First-principles data

## CsKAgSb [Ama2]
Hartree-Fock results
volume per atom: 46 Å^3/atom

## CsRbHCl [R3m], -0.8% biaxial strain in the (0001) plane
HSE results
volume per atom: 35 Å^3/atom

## chalcopyrite CuGaTe2
r²SCAN results
volume per atom: 27 Å^3/atom

## Au2In7Sn [P1]
r²SCAN results
volume per atom: 25 Å^3/atom

## ordered Ga0.8Al0.2P0.4As0.6 [R3m]
SevenNet-l3i5 (machine-learned potential) results
volume per atom: 22 Å^3/atom

## LaPtGa3 [I4mm]
HSE results
volume per atom: 20 Å^3/atom

## ScInS2 [P63/mmc], -1.5% biaxial strain in the (0001) plane
r2SCANh results
volume per atom: 22 Å^3/atom

## Pt2CdGa2 [P-3m1]
HSE results
volume per atom: 18 Å^3/atom

## SrPdAs [Cmcm]
r2SCAN+rVV10 results
volume per atom: 23 Å^3/atom

## YV2Ga2 [I4/mmm]
r²SCAN results
volume per atom: 18 Å^3/atom

## Hg3PbSe4 [P-43m]
GAM results
volume per atom: 35 Å^3/atom

## Ta2NbV3Mn6 [Cmmm], +3% biaxial strain in the (010) plane
r²SCAN results
volume per atom: 13 Å^3/atom

## F [C2/m], at 1.5 GPa
r2SCAN+D3(BJ) results
remark: doubtful
volume per atom: 12 Å^3/atom

## NaAlO2 [I-42d]
PET-OMat-S (machine-learned potential) results
volume per atom: 13 Å^3/atom

## BeZn2PbTe4 [P-42m]
TM results
volume per atom: 30 Å^3/atom

## MgAg2SnSe3Te [Cm]
PET-OMat-S (machine-learned potential) results
volume per atom: 30 Å^3/atom

## ZrAlB4 [Pmmm], 1 + 1 superlattice
r²SCAN results
volume per atom: 9 Å^3/atom

## CuAgB2O4 [C2]
MACE-MPA-0+D3(BJ) (machine-learned potential) results
volume per atom: 12 Å^3/atom

## CaHg2Zn2S5 [R3m]
r²SCAN results
volume per atom: 24 Å^3/atom

## cubic InN, -3% biaxial strain in the (110) plane
r²SCAN results
volume per atom: 15 Å^3/atom
experiment: unstrained InN (P63mc): volume = 15.39 Å³/atom (diffraction)

## ilmenite MgTiO3, +3% biaxial strain in the (11-20) plane
LDA results
volume per atom: 10 Å^3/atom
experiment: unstrained MgTiO3 (R-3): volume = 10.26 Å³/atom (diffraction)

## BeMg2CdTe4 [P-42m]
r²SCAN results
volume per atom: 31 Å^3/atom

## NOClF4 [I4cm], at 4.5 GPa
r2SCAN+D3(BJ)-ATM results
volume per atom: 12 Å^3/atom

## Au4Zr2Se3S3 [Cm]
vdW-DF2 results
volume per atom: 28 Å^3/atom

## Sb2Se3 [C2/m]
rVV10 results
volume per atom: 28 Å^3/atom
experiment: Sb2Se3 (Pnma): volume = 26.92 Å³/atom (diffraction)

## In3As2Sb [P63mc]
LDA results
volume per atom: 30 Å^3/atom

## CsScO2 [P4/nmm]
r2SCAN-L results
volume per atom: 19 Å^3/atom

## BaCo2Sn2 [I4/mmm]
HSE results
remark: doubtful: the cell isn't fully relaxed
volume per atom: 25 Å^3/atom

## ordered K0.5Rb0.5MgAs [P4mm]
PET-OMAD-S (machine-learned potential) results
volume per atom: 27 Å^3/atom

## ordered Si0.5Ge0.5 [P3m1], +1.5% biaxial strain in the (0001) plane
r²SCAN results
volume per atom: 22 Å^3/atom

## NaAlTe2 [I4/mcm]
GGA-PBEsol results
volume per atom: 28 Å^3/atom

## FeNi7 [Fm-3m]
r²SCAN results
volume per atom: 11 Å^3/atom